[WC] ordered Cd0.75Zn0.25O in P-43m, (110) biaxial strain, ε = -1%: energy difference ΔE with respect to the unstrained lattice = 1.107 meV per atom, mean in-plane stress (negative in compression) = -1.132 GPa
[r²SCAN] Ti-Nb-W-Ag compound TiNbWAg in Pmmm: volumetric mass density = 10.73 g cm⁻³, mean NN distance = 2.755 Å, a = 3.294 Å, cell parameter along the b axis = 4.417 Å, lattice parameter c = 4.598 Å, mean Ag-site bond distance (CN = 8) = 2.792 Å
[r²SCAN] Ti-Mo-Ru compound TiMoRu6 in P4/mmm: DOS near EF (about ±0.2 eV) = 1.115 states/eV per atom
[r2SCAN+D3(BJ)] wurtzite-derived Mg2PN3, -0.5% strain applied along the [001] axis: V/N = 10.6 Å^3/atom; vs observed: unstrained Mg2PN3 (Cmc21): volume = 10.87 Å³/atom (diffraction)
[r²SCAN] LaCu2HgSi in I4mm, on the lattice of LaZn2HgSi: mean NN distance = 2.617 Å, mean Cu-site bond distance (CN = 4) = 2.543 Å
[PBEsol] Al2SSe2 in Imm2: calculated band-gap energy = 2.08 eV
[PET-OMat-S (machine-learned potential)] GaAl2As2P in Cm: modulus of rigidity (Hill average) = 41.69 GPa, E_Hill = 104.2 GPa, polycrystalline Poisson's ratio ν (Hill average) = 0.249, empirical-model Hv = 6.296 GPa, longitudinal sound velocity vl (polycrystalline) = 5.793 km/s, isotropic aggregate VS = 3.347 km/s
[r2SCAN+D4] CdZn4Se2Te3 in R3m: formation enthalpy = -0.61 eV atom⁻¹
[LDA] BeCd3Te4 in Cm: excess enthalpy over a mechanical mixture of P63mc CdTe and P63mc BeTe = 46.27 meV per atom
[optB86b-vdW] HfZrTi2Ta4Ge4 in Amm2, 8 GPa: DOS near EF (about ±0.4 eV) = 0.545 states/eV per atom
[HSE06] Hf2ZrWN4 (hafnium zirconium tungsten nitride) in P3m1: DOS near EF (about ±0.2 eV) = 0.197 states/eV per atom
[HISS] Ta2Si (tantalum silicide) in I4/mcm, -1.2% strain applied along the [100] axis: V/N = 15.8 Å^3/atom